Ga3PAsSb [Imm2, No. 44]
functional: PET-MAD-S 1.6 (machine-learned potential)
remark: without LO-TO splitting
ω_max(Γ): 334 cm⁻¹

KCdI3 [Pm-3m, No. 221], under an applied pressure of 4 GPa
functional: r2SCAN
remark: without LO-TO splitting
ω_max(Γ): 169 cm⁻¹

1T-HfS2 [P-3m1]
functional: rev-vdW-DF2
remark: without LO-TO splitting
ω_max(Γ): 327 cm⁻¹
observed: highest zone-centre phonon = 337.4 cm⁻¹ (1T, single crystal, 300 K, Raman scattering)

ordered Si2.5Ge0.5P4 [Pm, No. 6]
functional: PET-MAD-S 1.6 (machine-learned potential)
remark: without LO-TO splitting
ω_max(Γ): 545 cm⁻¹

antiperovskite ZnCNi3
functional: PBEsol
remark: without LO-TO splitting
ω_max(Γ): 644 cm⁻¹

RuCo2MnNi4 [P-4m2, No. 115]
functional: PET-OMat-S (machine-learned potential)
remark: without LO-TO splitting
ω_max(Γ): 266 cm⁻¹

TiSi [F-43m, No. 216], under an applied pressure of 12 GPa
functional: PET-OMat-S (machine-learned potential)
remark: without LO-TO splitting
ω_max(Γ): 388 cm⁻¹

CsCl-type CsBr [Pm-3m], +1.2% biaxial strain in the (110) plane
functional: LDA
remark: without LO-TO splitting
ω_max(Γ): 85 cm⁻¹
observed: unstrained CsBr (Pm-3m): highest zone-centre phonon = 76.39 cm⁻¹ (measured phonon dispersion)

Ga6P4SbAs [Cm]
functional: PET-OMAD-S+D3(BJ) (machine-learned potential)
remark: without LO-TO splitting
ω_max(Γ): 384 cm⁻¹

LiInO2 [P4/nmm, No. 129], (001) plane strained biaxially by +1.5%, remaining dimensions unchanged
functional: PBE+D3(BJ)
remark: without LO-TO splitting
ω_max(Γ): 684 cm⁻¹

ordered Ca0.5Sr0.5TiO3 [P4/mmm, No. 123]
functional: PBE
remark: without LO-TO splitting
ω_max(Γ): 755 cm⁻¹

MnFe2CoGe2 [P3m1]
functional: MACE-MPA-0 (machine-learned potential)
remark: without LO-TO splitting
ω_max(Γ): 263 cm⁻¹

PbSe, 2D sheet
functional: PW91
remark: without LO-TO splitting
ω_max(Γ): 168 cm⁻¹

Ba2TiSbS6 [P-3m1]
functional: PBEsol
remark: without LO-TO splitting
ω_max(Γ): 353 cm⁻¹

CaF2 [Fm-3m]
functional: MACE-MPA-0 (machine-learned potential)
remark: without LO-TO splitting
ω_max(Γ): 288 cm⁻¹
observed: highest zone-centre phonon = 320 cm⁻¹ (fluorite, Raman spectroscopy)

In6ClBr5 [C2/m, No. 12]
functional: SevenNet-l3i5 (machine-learned potential)
remark: without LO-TO splitting
ω_max(Γ): 80 cm⁻¹

ordered AlSe0.5S0.5 [P-6m2, No. 187]
functional: PET-OMAD-S+D3(BJ) (machine-learned potential)
remark: without LO-TO splitting
ω_max(Γ): 469 cm⁻¹

Sb2Te3, 2D sheet, in-plane ε_xx = ε_yy = +1%
functional: revPBE+D3(BJ)
remark: without LO-TO splitting
ω_max(Γ): 180 cm⁻¹

Ta4VC5 [R-3m, No. 166]
functional: SevenNet-l3i5 (machine-learned potential)
remark: without LO-TO splitting
ω_max(Γ): 655 cm⁻¹

rock-salt CsF [Fm-3m, No. 225], +4.5% isotropic strain within the (001) plane
functional: PBEsol
remark: without LO-TO splitting
ω_max(Γ): 146 cm⁻¹
observed: CsF (Fm-3m): highest zone-centre phonon = 127 cm⁻¹ (film, far-infrared transmission)

CaFe2ZrO6 [R32, No. 155]
functional: rigid-ion Morse (force field)
remark: without LO-TO splitting
ω_max(Γ): 861 cm⁻¹

ordered Hf0.25Zr0.25Ti0.5S2 [P422, No. 89]
functional: MACE-MPA-0 (machine-learned potential)
remark: without LO-TO splitting
ω_max(Γ): 332 cm⁻¹

ordered Sn0.5GeSi1.5N4 [Pm, No. 6], +2.4% isotropic strain within the (010) plane
functional: PBE
remark: without LO-TO splitting
ω_max(Γ): 967 cm⁻¹

LiCuZr4S8 [F-43m, No. 216]
functional: GFN1-xTB (tight binding)
remark: without LO-TO splitting
ω_max(Γ): 377 cm⁻¹